First-principles data

When CsCl-type NiZr is calculated with PET-OMat-S (machine-learned potential), the shear modulus (Hill average) is 18.28 GPa, the Young's modulus (Hill average) is 52.43 GPa, the elastic constant C11 is 143.1 GPa, the elastic constant C12 is 128.1 GPa, the elastic constant C44 is 32.74 GPa and the Poisson's ratio (Hill average) is 0.434. We ran PET-MAD-S 1.6+D3(BJ) (machine-learned potential) on Al2NP in P-6m2 (at 2 GPa) and found that its volume is 16 Å³ per atom. We ran TPSS on M'-YTaO4 in P2/c (-0.5% biaxial strain in the (100) plane) and found that its hole mass (harmonic mean over directions) is 1.832 m_e. When Zn2HgTe3 in Imm2 is calculated with PET-OMat-S (machine-learned potential), the bulk modulus is 39 GPa. When PdC6 in P6/mmm is calculated with r²SCAN+rVV10, the formation energy is 0.3 eV per atom. We ran PBE on GaAlN2 in P3m1 and found that its elastic constant C33 is 360.4 GPa, its elastic constant C44 is 97.59 GPa, its Poisson's ratio (Hill average) is 0.243, its Vickers hardness (empirical estimate) is 16.86 GPa, its longitudinal speed of sound in a polycrystal is 8.464 km/s and its transverse speed of sound in a polycrystal is 4.930 km/s. When wurtzite MgO in P63mc is calculated with GW (G0W0@PBE), the calculated band gap is 5.6 eV. In the lab, MgO (Fm-3m) shows a band gap of 8.0 eV (probably optical gap). We ran PBE on HfSn3O8 in Immm (on the lattice of HfTi3O8) and found that its hole mass (harmonic mean over directions) is 1.468 m_e. We ran rVV10 on GeSiP2 in P3m1 (under an applied pressure of 1 GPa) and found that its change in volume is -3.107 %. When Sr2RuO4 in Fmmm is calculated with r2SCAN, the formation energy is -2.4 eV per atom. We ran GFN1-xTB (tight binding) on SiGe in I-4m2 and found that its elastic Debye temperature is 385.0 K. When Mo2S3Se in P3m1 (biaxially strained by -1.5% in the (0001) plane) is calculated with PBEsol, the calculated smallest direct gap is 1.507 eV. When Ti3TaNb4Ru8 in P4mm is calculated with SCAN (remark: doubtful: it includes the strain energy of another functional's geometry), the formation energy is -0.5 eV per atom. When Ge2ZrHfO6 in P4/mmm (constrained to the Ge2ZrTiO6 lattice) is calculated with PBEsol, the mean distance to the nearest neighbour is 2.146 Å and the mean distance from the Hf site to its 6 nearest neighbours is 1.985 Å. When TaIrO4 in Cmmm is calculated with PBEsol, the lowest optical phonon at the zone centre (negative if imaginary) is 53.08 cm⁻¹. When BiSbSe3 in R3m is calculated with PET-OMAD-S+D3(BJ) (machine-learned potential), the formation energy is -0.3 eV per atom. When MnP-type NiSi is calculated with PBEsol, the lattice constant a is 5.117 Å, the lattice constant b is 3.352 Å, the lattice constant c is 5.506 Å, the density is 6.102 g/cm³, the mean distance to the nearest neighbour is 2.265 Å and the shortest distance from Ni to its first shell of neighbours is 2.265 Å. When NiSi (Pnma) is measured, a = 5.178, b = 3.331 Å (orthorhombic Pnma, Pnma setting, powder XRD, on the paper's own axes) and the density is 5.92 g/cm³. When BaCa2PAs in P4mm (-1.6% biaxial strain in the (100) plane) is calculated with SevenNet-l3i5 (machine-learned potential), the energy relative to the unstrained cell is 3.072 meV/atom and the mean in-plane stress, positive in tension is -0.840 GPa. We ran optB88-vdW on Zr5Nb in Pmmm and found that its formation energy is 0.1 eV per atom. We ran PBEsol on MgZn3S4 in P3m1 (biaxially strained by +1% in the (0001) plane) (remark: without LO-TO splitting) and found that its highest zone-center phonon frequency is 382 cm⁻¹. We ran PBEsol on ZrTiSi2 in Pmn21 (biaxially strained by +2% in the (010) plane) and found that its density of states within about 0.2 eV of the Fermi level is 0.314 states/eV per atom. We ran PBE on MgCd2O3 in P3m1 (remark: doubtful) and found that its hole mass (harmonic mean over directions) is 0.321 m_e. We ran Tersoff (force field) on GeSi2 in P-3m1 (+2% biaxial strain in the (0001) plane) and found that its lowest optical phonon at the zone centre (negative if imaginary) is 108.5 cm⁻¹. We ran RPBE on W2Ru3 in R-3m and found that its volume is 15 Å³ per atom. We ran PBEsol on Al3P2As in Imm2 and found that its hole mass (harmonic mean over directions) is 0.308 m_e, its shear modulus (Hill average) is 43.59 GPa, its Young's modulus (Hill average) is 111.0 GPa, its Poisson's ratio (Hill average) is 0.274 and its Vickers hardness (empirical estimate) is 6.582 GPa. When RbAsF6 in R-3 (uniaxial strain ε = -1.6% along [0001]) is calculated with PBE, the lattice constant a is 5.689 Å, the density is 3.187 g/cm³, the mean distance to the nearest neighbour is 1.926 Å, the shortest distance from Rb to its first shell of neighbours is 2.974 Å and the longest distance from Rb to its first shell of neighbours is 2.974 Å. When SnSi7 in Pm (biaxially strained by +0.75% in the (100) plane) is calculated with PBE, the longest distance from Si to its first shell of neighbours is 2.596 Å and the strain normal to the (100) plane is -0.236 %. We ran HSE06@PBE on GeSi2N4 in Cc (-2.4% uniaxial strain along [010]) and found that its calculated smallest direct gap is 4.956 eV. We ran GLLB-SC on Na2Bi2SO3 in Imm2 and found that its calculated band gap is 2.9 eV. We ran PBEsol on Mo6SnS8 in R-3 (+1.6% uniaxial strain along [0001]) and found that its mean transverse strain is -0.579 %. When NbRh in Pmma is calculated with r2SCAN, the lattice constant a is 4.578 Å, the lattice constant b is 2.811 Å, the lattice constant c is 4.888 Å, the density is 10.34 g/cm³, the mean distance to the nearest neighbour is 2.741 Å and the shortest distance from Nb to its first shell of neighbours is 2.741 Å. In the lab, NbRh (Pmma) shows a = 4.51, b = 2.813, c = 4.808 Å (diffraction, on the paper's own axes). When SnSiO4 in P21 (uniaxial strain ε = +1.2% along [100]) is calculated with PBEsol, the volume is 15 Å³ per atom.